First-principles data

Crystal & Symmetry & System & Functional & Remark & Result & experiment \\
\hline
tetragonal LaPrMo4Si4C2 & I4/mmm & - & DFT (r2SCAN) & - & ΔE_f -0.5 eV per atom & - \\
orthorhombic La2AlSi & Pmc21 & (010) surface plane, film thickness 18.2 Å & DFT (PBEsol) & - & DOS within ~0.2 eV of E_F 1.105 states/eV per atom & - \\
Ti4Mo3 & - & slab model of the (10-11) surface, around 11 Å thick, {433} surface in the parent cubic setting & DFT (PBEsol) & - & lattice parameter along the a axis 4.427 angstrom; unit-cell edge length b 13.10 angstrom; mean nearest-neighbour distance 2.624 angstrom; z_max − z_min of the atomic positions 10.53 angstrom & - \\
orthorhombic Ga6PSb5 & Pmm2 & neutral Sb interstitial (Sb_i), 24-site supercell & PBEsol+D3 & - & calculated gap between the highest occupied and lowest unoccupied levels 0.000 eV & - \\
rhombohedral Y8SiAs4S3 & R-3m & neutral As-site vacancy (V_As) (site 1 of 2), 32-atom host supercell, chemical potentials taken from the elemental phases & r2SCAN+SOC & doubtful: it includes the strain energy of another functional's geometry & defect formation energy 4.1 eV & - \\
tetragonal Y2CoNiB2N2 & P-4m2 & neutral B-on-N antisite defect (B_N), 32-site supercell & DFT (PBEsol) & - & DOS within ~0.4 eV of E_F 0.287 states/eV per atom & - \\
monoclinic Li4Al2GaBSe8 & C2 & - & PET-OMat-S (machine-learned potential) & - & bulk modulus K 39 GPa & - \\
GeP & R3m & sheet, 3 layers & PBEsol+D3 & - & calculated E_g (direct) 1.387 eV & bulk GeP (C2/m): band gap 0.9 eV \\
monoclinic Nb2V5Mo5 & C2/m & neutral Mo-on-Nb antisite defect (Mo_Nb), 36-atom host supercell, chemical potentials taken from the elemental phases & hybrid DFT (HSE06) & doubtful: it includes the strain energy of another functional's geometry & defect formation energy -0.2 eV & - \\
triclinic ordered Mg0.5Cd0.25Hg0.25Te0.25Se0.75 & P1 & - & hybrid DFT (HSE06) & - & calculated band gap 1.9 eV & - \\
trigonal Zr2TiMo3N6 & P312 & C incorporated on the N sublattice (C_N), sublattice concentration 1/18 & DFT (r2SCAN) & doubtful: the cells may differ in a second way, such as a distortion that only some of them made, so their differences needn't come from the stated change & DOS within ~0.4 eV of E_F 0.292 states/eV per atom & - \\
tetragonal RhPdBi4 & P4/mmm & Pb incorporated on the Bi sublattice (Pb_Bi), sublattice concentration 1/16 & PET-OMat-S (machine-learned potential) & - & substitution energy E_sub 0.2 eV & - \\